{"compound": "tetragonal Y2Ge2O7", "method": "DFT-r2SCAN", "volume [Å³ per atom]": 13, "experiment": "volume = 13.02 Å³/atom (diffraction)"}
{"compound": "Ca2SrO3", "space_group": "#164", "method": "DFT-r2SCAN", "volume [Å³ per atom]": 15}
{"compound": "double perovskite WCa3O6", "method": "DFT-r2SCAN", "volume [Å³ per atom]": 13, "experiment": "volume = 12.91 Å³/atom (diffraction)"}